Simulation summary

With r²SCAN+rVV10, we obtain for ordered NbS0.5Se0.5Te [P3m1, no. 156] ((0001) in-plane biaxial strain of +1%) a lattice parameter a of 3.583 Å, a lattice parameter c of 26.64 Å, a density of 6.189 g/cm3, a ⟨dNN⟩ of 2.633 Å, a shortest Se–neighbor distance in the first coordination shell of 2.594 Å and a longest Se–neighbour distance in the first coordination sphere of 2.595 Å.

Calculations on AgBC4N4 [P-43m, no. 215] (-0.8% strain applied along the [001] axis) with MACE-MPA-0 (machine-learned potential) yield an atomic volume of 18.5 Å³ per atom.

With optPBE-vdW, we obtain for ZrRuCoGa [F-43m, no. 216] (remark: without LO-TO splitting) a maximum zone-center phonon frequency (no LO-TO splitting) of 217 cm^-1.

Calculations on Mo3Co4Sn2 [P-3m1, no. 164] with PBEsol yield a formation energy from the elements of 0.16 eV/atom.

With MACE-MPA-0 (machine-learned potential), we obtain for SnGe8C [R3m, no. 160] a C44 of 24.88 GPa, a Voigt-Reuss-Hill Poisson ratio ν_VRH of 0.302, an empirical-model Hv of 4.277 GPa, an aggregate compressional wave velocity VP of 4.343 km s⁻¹, a transverse elastic wave velocity in the polycrystal of 2.313 km s⁻¹ and an elastic-constant Debye temperature TD of 273.2 K.

Calculations on ZnTeSe4 [P2/c, no. 13] with AM05 yield an atomic volume of 28.4 Å³ per atom.

With PBEsol, we obtain for hexagonal delafossite ScCuO2 (remark: doubtful) a hole effective mass mh* harmonically averaged over directions of 1.999 m₀.

Measurements on CsNpCuS3 (Cmcm) find a = 3.964, b = 15.162, c = 10.203 Å (single crystal, 100 K, single-crystal X-ray diffraction, on the paper's own axes). With PBEsol, we obtain for CsNpCuS3 [Cmcm, no. 63] (+1% strain applied along the [010] axis) a lattice parameter a of 3.916 Å, a unit cell dimension b of 15.26 Å, a lattice parameter c of 10.06 Å, a density of 5.852 g/cm3, a ⟨dNN⟩ of 2.548 Å and a shortest S–neighbor distance in the first coordination shell of 2.275 Å.

Calculations on BaNbS3 [Pm-3m, no. 221] (+1.5% (001) biaxial strain, out-of-plane dimension fixed) with r²SCAN+SOC yield an electronic density of states near the Fermi level (within about 0.2 eV) of 0.293 states/eV per atom, a strain energy of 6.447 meV per atom and a mean in-plane normal stress in the tension-positive convention of 2.907 GPa.

Calculations on YHfNO2 [I2_12_12_1, no. 24] (10 GPa) with HSE06 yield a theoretical minimum direct band gap of 4.293 eV and a hole effective mass mh* harmonically averaged over directions of 0.974 m₀.

With r²SCAN+SOC, we obtain for NpPd2Si2 [I4/mmm] (remark: not the ground state) a net magnetic moment μ of 0.75 Bohr magnetons per atom.

Measurements on unstrained ScVO4 (I41/amd) find a volume of 11.79 Å³/atom (296 K, diffraction). Calculations on zircon-type ScVO4 [I4_1/amd, no. 141] (-1.2% strain applied along the [001] axis) with HSE06 yield an atomic volume of 11.7 Å³ per atom.